Simulation summary

Cd2Si2SbAs3 in C2, temperature: 300 by GGA-PBEsol -> lattice thermal conductivity in its best direction at 300 K by the Boltzmann equation in PBEsol 5.35 W/(m K), mean lattice thermal conductivity with one isotope of each element at 300 K by the Boltzmann equation in PBEsol 4.87 W/(m K), share of the heat-carrying phonons' scattering that is by four-phonon collisions at 300 K by the Boltzmann equation in PBEsol 17.2 %, free path beyond which half of the heat is carried at 300 K by the Boltzmann equation in PBEsol 161.5 nm, lattice thermal conductivity along a at 300 K by the Boltzmann equation in PBEsol 4.58 W/(m K), lattice thermal conductivity along b at 300 K by the Boltzmann equation in PBEsol 4.71 W/(m K)
Li4Zn(AsO4)2 in P21/c by r²SCAN+U -> formation energy -2.01 eV/atom
YZr₂Sn in Cmcm, No. 63 by r²SCAN -> volume 25.7 Å³/atom
TbDy2Pd in Pnma, (010) surface by r²SCAN -> work function 2.89 eV
B20 RuGe in P213 by HSE -> computed least direct gap 0.70 eV, computed band gap with spin-orbit coupling 0.51 eV, density 10.26 g/cm³, energy above competing phases -46 meV/atom [experimental value: band gap 0.15 eV (B20 cubic, ceramic, electrical resistivity)]
Hf₅TaC₄ in C2/m, No. 12 by r²SCAN -> magnetic moment 0.00 μB/atom
ZnInPS in R3m, No. 160 by HSE -> formation energy -0.59 eV/atom
Zr₃Ru (112) surface in I-42m, No. 121 by r²SCAN -> surface energy 1.75 J/m2
Cd5Te4S in R3m by r²SCAN -> lattice thermal conductivity in its best direction at 300 K by the Boltzmann equation in r2SCAN 3.66 W/(m K)
chalcopyrite CdSnP₂ in I-42d, No. 122 by AMSET without the carriers' screening of phonons (r²SCAN's bands fitted to HSE06's, with spin-orbit coupling) -> mobility of holes at 900 K by AMSET 39 cm²/(V s), peak power factor with holes at 900 K by AMSET 52.3 μW/(cm K²), Seebeck coefficient with 10¹⁹ holes per cm³ at 900 K by AMSET 469 μV/K, peak figure of merit with holes at 900 K for an assumed lattice 1.72, mobility of holes at 900 K by AMSET along the second-best axis 38 cm²/(V s), rate at which polar phonons scatter holes in the pure crystal at 900 K 75.2 per ps
BiCuTe₂ in Pnma, No. 62 by r²SCAN+rVV10 -> density 7.38 g/cm³, energy above competing phases 50 meV/atom, cohesive energy 3.06 eV/atom
La₄Ti₃O₁₂ (10-17) surface in R-3, No. 148 by r²SCAN -> surface energy 1.10 J/m2